* Cu₃Pt₂ in R3̄m, #166: r2SCAN (remark: without LO-TO splitting) highest optical phonon frequency at Γ 250 1/cm
* SnPb₂S₂Te in P3̄m1, #164, ε = +2.4% along [0001], all other strain components zero: TASK theoretical energy band gap 0.97 eV
* Nb₂Cu₃O₈ in P1̄, #2: r2SCAN (remark: not the ground state; doubtful: two programs disagree under PBEsol) net magnetic moment μ 0.23 μB per atom
* beryllium monoxide (BeO) in P6₃/m, #176: LDA (remark: doubtful: it includes the strain energy of another functional's geometry) ΔHf -3.02 eV/atom; vs experiment: BeO (P63mc): formation enthalpy -609.4 kJ/mol (298 K, Kubaschewski thermochemical tables)